Calculated properties

Crystal	Space group	System	Method	Remark	Result	observed
Pb1 Y1 Zn1	#194	-2.25% biaxial strain parallel to (112̄0)	GGA-PBEsol	-	electronic density of states near the Fermi level (within about 0.4 eV) 0.206 states/eV per atom; strain energy 9.362 meV per atom; mean in-plane stress (negative in compression) -2.958 GPa	-
C₂₆H₁₈Se₂	#2	-	TASK	doubtful	mh* (harmonic average over directions) 4.397 m_0	-
magnesium metagermanate	#11	-	MACE-MPA-0+D3(BJ) (machine-learned potential)	-	E_f -2.33 eV/atom	MgGeO3 (phase not stated): formation enthalpy = -1208.3 kJ/mol (298 K)
Cd3 K1 Li1 O4	#8	-	MACE-MPA-0+D3(BJ) (machine-learned potential)	-	incompressibility 66 GPa	-
Cd2 S2 Se1 Sn1	#107	-	MACE-MPA-0 (machine-learned potential)	without LO-TO splitting	highest optical phonon frequency at Γ 203 cm^-1	-
C₂₆H₈Br₂F₁₄N₂O₄	#2	at p = 0.5 GPa	HSE06+D3	-	calculated energy gap 2.54 eV	-
Re2MoTe6	P-6m2	-	optPBE-vdW	-	electronic density of states near the Fermi level (within about 0.2 eV) 0.687 states/eV per atom	-
Ta11Cr	Cmmm	at 4 GPa	r²SCAN	-	electronic density of states near the Fermi level (within about 0.4 eV) 1.174 states/eV per atom	-
SiBiTe3	P21/m	-	rev-vdW-DF2	-	E_f -0.03 eV/atom	-
Ag3PO4	P-43n	-	optB88-vdW	-	calculated energy gap 0.25 eV	-
Al3 Fe1 Pd2	#123	-	GGA-PBEsol	-	E_f -0.73 eV/atom	-
Sb4 Sc2 Zn1	#115	-1.6% biaxial strain parallel to (001)	r²SCAN	doubtful	strain energy 5.556 meV per atom	-
Ca1 H2 S2	#164	-	HSE	-	calculated energy gap 4.57 eV	-
dhcp aluminium	#194	-	DFT-LDA	-	electronic density of states near the Fermi level (within about 0.2 eV) 0.397 states/eV per atom; average band velocity magnitude at EF 13.05 10⁵ m/s	-
In3Al2As2Sb3	R3m	-	PET-OMAD-S (machine-learned potential)	-	G_Hill 23.16 GPa; E_Hill 59.70 GPa; ν_VRH 0.289; hardness (Vickers, empirical estimate) 3.497 GPa; longitudinal wave speed cL in a polycrystal 3.906 km s⁻¹; transverse elastic wave velocity in the polycrystal 2.129 km s⁻¹	-
Bi1 Sb3 Ti2	#42	-	vdW-DF	-	electronic density of states near the Fermi level (within about 0.2 eV) 0.430 states/eV per atom	-
Co3 In3 Pd2	#189	-	MACE-MPA-0 (machine-learned potential)	-	min. optical phonon freq. at Γ (imag. as negative) 46.14 cm^-1	-
Au3Cu3P2S8	P1	-	B1WC	-	calculated energy gap 2.52 eV	-
Cr3MnSe8	R-3m	-4.5% biaxial strain in the (0001) plane, other dimensions held	r2SCAN+rVV10	-	electronic density of states near the Fermi level (within about 0.4 eV) 0.398 states/eV per atom; near-EF spin polarization 60.94 %; largest local spin magnetic moment μ_spin 3.203 μB; strain energy 38.98 meV per atom; mean in-plane stress (negative in compression) -7.199 GPa	-
Cu1 Nb1 O3	#14	-1% biaxial strain parallel to (001)	GGA-PBEsol	-	median photon energy hν for optical transitions 3.305 eV; strain energy 1.824 meV per atom; mean in-plane stress (negative in compression) -2.473 GPa	-
CsKInBi	R3m	at 0.5 GPa	HSE	-	calculated Eg (direct) 0.998 eV; mh* (harmonic average over directions) 0.578 m_0	-
Mn2 S6 Ti1	#12	-	DFT-LDA	-	net magnetization 0.59 μB/atom	-
Au2 Ge1 Mn1 Se4	#121	-	DFT-LDA	doubtful: it includes the strain energy of another functional's geometry	E_f 0.04 eV/atom	-
C1 Nb3 Sn1	#63	-	EV93	-	electronic density of states near the Fermi level (within about 0.2 eV) 0.625 states/eV per atom	-
half-Heusler ErNiBi	F-43m	-	GGA-PBEsol	-	ΘD (elastic) 242.6 K	-
In1 Ir2 U2	#127	-	GGA-PBEsol	-	electronic density of states near the Fermi level (within about 0.2 eV) 1.929 states/eV per atom; near-EF spin polarization 41.24 %; largest local spin magnetic moment μ_spin 0.447 μB	-
Br1 Ir1 S1	#59	-	HISS	-	calculated energy gap 1.91 eV	-
C₄H₁₀NO₅Re	#29	-	HSE06+D3	-	calculated energy gap 5.32 eV	-
alpha′-Ag₃In	-	-	vdW-DF3-opt2	-	cell volume per atom 18.3 Å³/atom	volume = 17.79 Å³/atom (diffraction)
Br4 Mn1 Rb2	#139	-	r²SCAN	not the ground state	net magnetization 0.71 μB/atom	-
Fe1 Zn6	#225	spin-restricted	HSE	-	calculated energy gap 0.00 eV	-
In3 Ni2 Ti3	#189	-	GGA-PBEsol	-	net magnetization 0.04 μB/atom	-